DFT results

compound & symmetry & system & functional & polycrystalline longitudinal sound velocity [km/s] & shear sound speed (polycrystalline) [km/s] & θ_D from elastic constants [K] & experimental value \\
\hline
cubic niobium nitride & - & in the HfN lattice & PET-OMAD-S (machine-learned potential) & 6.868 & 3.742 & 552.6 & unstrained NbN (Fm-3m): Debye temperature = 363 K (calorimetric, heat capacity); unstrained NbN (hexagonal epsilon-NbN, P63/mmc): longitudinal speed of sound = 8.77 km/s (ceramic, 300 K, ultrasonic interferometry), transverse speed of sound = 4.91 km/s (ceramic, 300 K, ultrasonic interferometry) \\
cubic perovskite cesium tin fluoride & - & - & PET-MAD-S 1.6 (machine-learned potential) & 3.945 & 2.003 & 241.7 & - \\
cubic Pt1 Sn2 & Fm3̄m & in the PtGa₂ lattice & PET-MAD-S 1.6 (machine-learned potential) & 5.529 & 1.844 & 240.4 & - \\
cubic Er1 O3 V1 & Pm3̄m & - & PET-OMat-S (machine-learned potential) & 5.801 & 2.737 & 404.7 & - \\
cubic ordered Cd₀.₂₅Hg₀.₇₅Te & P4̄3m & - & AM05 & 2.828 & 1.413 & 144.3 & - \\
Sr3ZnO4 & Pm-3m & - & rigid-ion Morse (force field) & 5.244 & 2.975 & 393.7 & - \\
orthorhombic ordered AlP₀.₅As₀.₂₅Sb₀.₂₅ & Amm2 & - & PBE & 6.114 & 3.495 & 402.9 & - \\
cubic barium stannate & - & - & optB88-vdW & 5.930 & 3.675 & 490.5 & longitudinal speed of sound = 6.373 km/s (polycrystal, 95% dense, ultrasonic pulse-echo), transverse speed of sound = 3333 m/s (cubic, single crystal, 298 K), Debye temperature = 522 K (ceramic, from elastic constants, 95% dense, ultrasonic pulse-echo) \\
CsCl-type ruthenium monosilicide & - & - & PET-MAD-S 1.6 (machine-learned potential) & 6.796 & 3.857 & 551.9 & - \\
B1 indium nitride & - & - & PBEsol & 6.137 & 3.515 & 500.9 & InN (P63mc): Debye temperature = 660 K (298 K) \\
rock-salt indium phosphide & Fm3̄m & - & MACE-MPA-0 (machine-learned potential) & 4.763 & 2.526 & 304.2 & InP (F-43m): longitudinal speed of sound = 5.13 km/s, Debye temperature = 425 K (quoted as acoustic-phonon Debye temperature, approximate); InP (zincblende, F-43m): transverse speed of sound = 3.103 km/s (300 K, one of two shear modes) \\
NaPF6 & Fm-3m & - & PET-OMAD-S (machine-learned potential) & 3.913 & 2.035 & 273.6 & - \\